Calculated properties

compound & symmetry & functional & atomic volume [Å3/atom] & experiment \\
\hline
Al2Fe2YB & P4/mmm & DFT (r2SCAN) & 14.7 & - \\
InAlTeS2 & Cmc21 & HSE06+D3 & 24.3 & - \\
MgEu2H6 & P-3m1 & hybrid DFT (HSE06) & 11.6 & - \\
MnMg3O4 & I4/mmm & r²SCAN+U & 9.8 & - \\
Ni9Na5O16 & P2/m & r²SCAN+U & 10.0 & - \\
Ca4SeS3 & Pm-3m & DFT (r2SCAN) & 23.9 & - \\
CuDyBaTe3 & Cmcm & hybrid DFT (HSE06) & 31.4 & - \\
AlCo4Fe & P3m1 & DFT (r2SCAN) & 11.4 & - \\
Sc5As4Te & R-3m & DFT (r2SCAN) & 21.5 & - \\
Al3AsSe3 & Cm & r²SCAN+rVV10 & 24.2 & - \\
BiScO3 (bismuth scandate) & R3c & DFT (r2SCAN) & 13.8 & BiScO3 (C2): volume 13.73 Å³/atom (diffraction) \\
SnZrCu2 & P63/mmc & DFT (r2SCAN) & 16.8 & - \\
SbAsS3 & Pnma & r²SCAN+rVV10 & 23.7 & - \\
AlFe2Dy & P-3m1 & DFT (r2SCAN) & 16.7 & - \\
rock-salt CrN & Fm-3m & DFT (r2SCAN) & 8.9 & volume 8.92 Å³/atom (diffraction) \\
Ag3MoTe4 & P-43m & r²SCAN+rVV10 & 32.1 & - \\